DFT results

formula; space group; case; theory; remark; result; lab value
MgCdZn2S4; P3m1; (0001) biaxial strain, ε_∥ = +2%, ε_⊥ = 0; HSE06; -; calculated bandgap energy 2.57 eV; -
SrHfNi2Sb2; R3m; -; MACE-MPA-0 (machine-learned potential); -; "Hill shear modulus 37.74 GPa; isotropic Young's modulus in the Voigt–Reuss–Hill (VRH) scheme 94.65 GPa; single-crystal elastic constant C11 136.7 GPa; single-crystal elastic constant C12 48.05 GPa; single-crystal elastic constant C13 40.01 GPa; single-crystal elastic constant C33 75.28 GPa"; -
GeSiO4; Cmmm; ε = +1.5% along [100], all other strain components zero; MACE-MPA-0 (machine-learned potential); -; "energy relative to the unstrained structure 3.102 meV per atom; uniaxial normal stress (compression negative) 7.335 GPa"; -
MoSTe; -; isolated sheet; HSE06; -; calculated minimum direct band gap 1.896 eV; -
Ni3Hg2Ga; P4/mmm; -; PBE; without LO-TO splitting; highest optical phonon frequency at Γ 202 cm^-1; -
gallium sesquitelluride; Cc; -; LDA; -; calculated minimum direct band gap 0.588 eV; -
Cu3Au-type Pt3In; -; -; CHGNet 0.3.0 (machine-learned potential); -; bulk modulus B 184 GPa; -
Sr2TiRuO6; P4/mmm; -; PET-OMat-S (machine-learned potential); -; atomic volume 12.3 A^3/atom; -
Co5AgCu2; Pm; -; MACE-MPA-0 (machine-learned potential); -; formation energy per atom 0.25 eV/atom; -
Li2Ag4S3; P-3m1; -; LDA; -; formation energy per atom -0.37 eV/atom; -
indium monoiodide; Cmcm; -; HSE06@PBE; -; calculated bandgap energy 1.66 eV; -
Ga3AlSb2As2; Cm; -; PET-MAD-S 1.6 (machine-learned potential); -; frequency of the lowest Γ-point optical mode (negative values denote imaginary frequencies) 54.40 cm^-1; -
PbFCl-type zirconium oxide sulfide; -; ε_[110] = +1%, uniaxial; PBEsol; -; "direction-averaged hole mass m_h (harmonic mean) 0.454 m₀; energy relative to the unstrained structure 1.008 meV per atom; uniaxial normal stress (compression negative) 2.563 GPa"; -
ZnNiCo4S8; F-43m; -; PBE; -; "theoretical density 4.794 g/cc; mean nearest-neighbour distance 2.242 Å; lattice parameter a 9.487 Å; mean bond length between the Ni site and its 4 nearest neighbours 2.222 Å"; -
wurtzite gallium mononitride; P63mc; +0.75% (0001) biaxial strain; vdW-DF2; -; atomic volume 12.8 A^3/atom; unstrained GaN (P63mc): volume = 11.52 Å³/atom (diffraction)
HgInAlTe4; I-4; -; MACE-MPA-0 (machine-learned potential); without LO-TO splitting; highest optical phonon frequency at Γ 287 cm^-1; -